SevenNet-l3i5 (machine-learned potential) gives tetragonal Ce2TiAlO6 [P4/mmm] (remark: without LO-TO splitting) a highest Γ-point phonon frequency of 728 cm^-1. MACE-MPA-0 (machine-learned potential) predicts that Sn2CGe [P3m1] (remark: without LO-TO splitting) has a highest Γ-point phonon frequency of 493 cm^-1. PBEsol gives orthorhombic TiSi [Cmmm] (uniaxial strain ∥ [001]: -3.6%, transverse dimensions constant) (remark: without LO-TO splitting) a highest Γ-point phonon frequency of 403 cm^-1. PBEsol gives tetragonal ZrO2 (uniaxial strain ε = +2% along [001]) (remark: without LO-TO splitting) a highest Γ-point phonon frequency of 638 cm^-1. In experiments on unstrained ZrO2 (tetragonal, P42/nmc), the highest zone-centre phonon is 648 cm⁻¹ (powder, Raman spectroscopy). LDA gives vacancy-ordered double perovskite Cs2SnBr6 (remark: without LO-TO splitting) a highest Γ-point phonon frequency of 214 cm^-1. Measurements on Cs2SnBr6 (Fm-3m) find a highest zone-centre phonon of 222 cm⁻¹ (298 K, nu3 (t1u) mode). vdW-DF-cx predicts that an isolated sheet of GaSBr (in-plane εxx = εyy = +1%) (remark: without LO-TO splitting) has a highest Γ-point phonon frequency of 335 cm^-1. GFN1-xTB (tight binding) predicts that In3AlN4 [Cm] (remark: without LO-TO splitting) has a highest Γ-point phonon frequency of 464 cm^-1. PBEsol predicts that CdZn3S3Te [P3m1] (remark: without LO-TO splitting) has a highest Γ-point phonon frequency of 333 cm^-1.